DFT results

## Ge7SeTe6 [R3], neutral Ge-on-Te antisite defect (Ge_Te) (site 2 of 2), 28-atom supercell
r2SCAN+rVV10 results
calculated widest gap near the Fermi level: 0.428 eV
calculated gap between filled and empty levels: 0.000 eV

## Ba2O6SnZr [P4/mmm], Sc substituting for Zr (Sc_Zr), substitution level 1/4
PBE results
remark: doubtful
net spin moment of the cell: 0.433 μB
largest spin moment on one atom: 0.027 μB

## wurtzite InN [P63mc], (11-20) surface, 3.6 Å film
PBE results
mean distance to the nearest neighbour: 2.073 Å
distance between the film's outermost nuclei: 1.839 Å
shortest distance between two atoms: 2.073 Å

## Cs2ZrI6 [Fm-3m], (111) surface, 20.0 Å film
SCAN results
electron affinity: 3.69 eV

## Hf2SSe4TeZr [Cm]
rev-vdW-DF2 results
density of states within about 0.4 eV of the Fermi level: 0.171 states/eV per atom
energy of mixing from Hf2ZrSSe5 and Hf2ZrSTe5 in the Cm structure: 1.159 meV/atom

## tin(IV) sulfide [Fd-3m], (001) surface plane, film 10.4 angstroms in thickness
revTPSS results
ionization energy: 6.00 eV
observed: SnS2 (2H polytype, hexagonal layered, P-3m1): ionisation energy 6.44 eV (single crystal, (001) face, 300 K, XPS valence band and secondary electron cut-off)

## AlGaNP [P3m1], (11-20) surface plane, film 3.5 angstroms in thickness
HSE03 results
calculated smallest direct gap: 3.266 eV

## GePt2Si [Pmma]
PBE results
volume: 15.6 Å³/atom

## MgIn5 [P-62m], (10-10) surface, 20.2 Å film
PBE results
remark: doubtful: the k-mesh, or the interpolation on it, may be too coarse
density of states within about 0.2 eV of the Fermi level: 0.447 states/eV per atom

## MgCdSSe [R3m], (11-20) surface, 6.2 Å film
HSE06 results
electron affinity: 3.38 eV

## Ta3Se4S2, sheet
r2SCAN results
work function: 4.86 eV

## alpha-quartz germanium oxide, (0001) surface plane, film 19.0 angstroms in thickness
r2SCAN results
ionization energy: 8.73 eV